Simulation summary

LAK predicts that La2RuAlO6 (P4/mmm) has a DOS at the Fermi level of 0.375 states/eV per atom.

MACE-MPA-0 (machine-learned potential) predicts that Mn3SSe2 (C2/m) has a B_0 of 57 GPa.

GGA-PBEsol gives MgZrO3 (I4/mcm) a calculated E_g (direct) of 1.884 eV.

In the lab, unstrained SiC (3C (zinc blende), F-43m) shows a highest zone-centre phonon of 797.5 cm⁻¹ (292 K, FTIR reflectance). non-SCC DFTB (tight binding) gives 4H-SiC (P63mc) (+2.25% biaxial strain in the (0001) plane) (remark: without LO-TO splitting) a highest optical phonon frequency at Γ of 769 cm-1.

GGA-PBEsol predicts that Ni4GeSi3 (P21/m) has a mean density of states in a window of roughly ±0.4 eV centred on E_F of 0.286 states/eV per atom.

PET-MAD-S 1.6 (machine-learned potential) predicts that BaSrTa2O6 (P4/mmm) (+0.8% uniaxial strain parallel to [100]) has a cell volume per atom of 13 Å3/atom.

Experimentally, GaP (F-43m) has a volume of 20.24 Å³/atom (diffraction). CHGNet 0.3.0 (machine-learned potential) predicts that hexagonal GaP has a cell volume per atom of 21 Å3/atom.

SevenNet-l3i5 (machine-learned potential) predicts that Ba2OFCl (Cmme) has a cell volume per atom of 27 Å3/atom.

PBE+D3(BJ) predicts that MoAsF (R3m) has a CBM effective mass of 0.85 m₀.

SCAN gives LiAgTaNbO6 (R3) a formation energy of -2.5 eV per atom.

GGA-PBE gives W3MoO12 (Pmm2) (-1.2% uniaxial strain parallel to [010]) a cell volume per atom of 14 Å3/atom.

SCAN gives B1 InAs (+1.6% uniaxial strain parallel to [110]) a mean density of states in a window of roughly ±0.2 eV centred on E_F of 0.534 states/eV per atom and a mean Fermi velocity ⟨v_F⟩ of 8.443 10⁵ m/s.

GGA-PBEsol predicts that Li2InPb (Fm-3m) has a cell volume per atom of 20 Å3/atom.

GGA-PBE gives ScAl3N4 (Cm) (ε_biax = +2% in the (100) plane) a reciprocal of the direction-averaged inverse hole effective mass of 2.470 m₀, an E_strain of 8.518 meV atom⁻¹ and a mean in-plane stress σ_∥ (positive = tensile) of 5.798 GPa.

LDA+U predicts that CdMnTi2O6 (R3) (remark: doubtful) has a CBM effective mass of 2.44 m₀.

AM05 predicts that La2PtSnO6 (R-3) has a mean density of states in a window of roughly ±0.2 eV centred on E_F of 0.422 states/eV per atom.